Calculated properties

Within DFT (r2SCAN), TbRh2Ge2 (space group I4/mmm) is found to have a density of 9.73 g/cm³, an energy above competing phases of -42 meV/atom and a states at Fermi level of 0.49 per eV per atom.
Within DFT (r2SCAN), H at an interstitial site in L12 MnNi3 is found to have a binding energy of one added H atom of 0.05 eV and a volume that one added H atom takes up of 2.3 Å³.
Within DFT (r2SCAN), hexagonal Zr2PbC (space group P6_3/mmc, #194) is found to have a density of 8.92 g/cm³, an energy above competing phases of -37 meV/atom, a cohesive energy of 6.24 eV/atom and a states at Fermi level of 0.41 per eV per atom. As measured, it has a density of 9.2 g/cm³ (M2AX (211 MAX phase), theoretical density from lattice parameters).
triclinic Cu8HgMn7O16 (space group P-1, #2) was studied in r2SCAN+U, where its formation energy equals -1.35 eV/atom.
Within r2SCAN+U, monoclinic NiB2O4 (space group C2/c, #15) is found to have a net magnetic moment of 0.00 μB/atom.
The (021) facet of monoclinic Mg16Ga8AsP7N32 (space group Cm, #8) was studied in DFT (r2SCAN) (remark: may be polar), where its surface energy equals 2.25 J/m2.
CsNaSi2O5 (space group Pna21) was studied in DFT (r2SCAN), where its shear modulus equals 24 GPa and its Young's modulus equals 59 GPa.
monoclinic VB2O4 (space group C2/c, #15) was studied in hybrid DFT (HSE06), where its calculated band gap equals 4.87 eV.
orthorhombic Cd5SeS4 (space group Cmc2_1, #36) was studied in r2SCAN+rVV10, where its binding energy of a hydrogen-like donor equals 26.4 meV, its orbital radius of a hydrogen-like donor equals 30.4 Å and its static permittivity that screens a point charge equals 8.9.
orthorhombic Ca3Ag2Sn (space group Cmcm, #63) was studied in DFT (r2SCAN), where its formation energy equals -0.44 eV/atom.
Ga4Al2O9 (space group C2/m) was studied in DFT (r2SCAN), where its volume equals 10.1 Å³/atom.
orthorhombic BaLaCuS3 (space group Pnma, #62) was studied in r2SCAN+rVV10, where its formation energy equals -2.02 eV/atom.
Within r2SCAN+rVV10, monoclinic Nb3Se4S2 (space group C2/m, #12) is found to have a shear modulus of 28 GPa and a Young's modulus of 70 GPa.
orthorhombic BiTaO4 (space group Pnna, #52) (start: r²SCAN) was studied in GW (G₀W₀@r2SCAN), where its calculated band gap equals 4.76 eV. Measurements on BiTaO4 (P-1) find a band gap of 2.77 eV (powder, UV-visible diffuse reflectance).
Eu3(BO3)2 (space group C2/c) was studied in hybrid DFT (HSE06), where its calculated least direct gap equals 2.36 eV.
orthorhombic Li2VO3 (space group Cmcm, #63) was studied in r2SCAN+U, where its shear modulus equals 52 GPa and its Young's modulus equals 131 GPa.